DFT results

formula	symmetry	case	theory	atomic volume [Å^3/atom]	measured
ordered Cd₀.₂Zn₀.₈O	I4/mmm, #139	-	MACE-MPA-0 (machine-learned potential)	11	-
K₂MgTe₂	Ibam, #72	-	DFT-PBEsol	37	-
RuSi₄P₄	P1, #1	-	hybrid DFT (HSE06)	17	-
Al5P3As2	Imm2	at 4 GPa	DFT (r2SCAN)	20	-
Li₂Mg₂InGaO₆	C2, #5	-	SG4	10	-
NaInSnF6	P312	-	hybrid DFT (HSE06)	19	-
Tl2MgF4	I4/mmm	-	DFT (r2SCAN)	16	-
HfCoGe2	P4/nmm	-	hybrid DFT (HSE06)	16	-
IrNi	R-3m	-	DFT (LDA)	12	-
LaZr₃	P6̄m2, #187	-	mBEEF	25	-
Mg₃AlGaS₆	R3m, #160	-	BLYP	23	-
niobium disilicide	Cmcm, #63	+2.4% biaxial strain in the (001) plane	hybrid DFT (HSE06)	15	unstrained NbSi2 (P6222): volume = 14.60 Å³/atom (diffraction)
InGaB2Sb4	Amm2	-	hybrid DFT (HSE06)	24	-
Pb₂SnSSe₂	P3̄m1, #164	-	DFT-PBEsol	27	-
Hf₂C	P3̄m1, #164	-	r²SCAN+SOC	16	-
GaSb₃Se₄Te₂	R3m, #160	+1.6% biaxial strain in the (0001) plane	r²SCAN+rVV10	28	-